O₄SiSn (space group No. 3) by PBE => computed widest gap in the density of states around EF 2.257 eV, computed energy gap between occupied and unoccupied states 2.257 eV
Se₄SnTi, bismuth at the selenium position (Bi(Se)) (next to 1 Sn and 2 Ti) in a sheet, 6.25% Bi substitution by PBEsol => electronic density of states near the Fermi level (within about 0.4 eV) 0.327 states/eV per atom
zincblende zinc selenide(1 1 0) surface, 12.0 Å thick by PBEsol => valence band maximum below the vacuum level 5.67 eV; vs experiment: ionisation energy 6.82 eV ((110) face)
HfSn3O8 (space group P3m1) by PBEsol => formation energy -1.74 eV/atom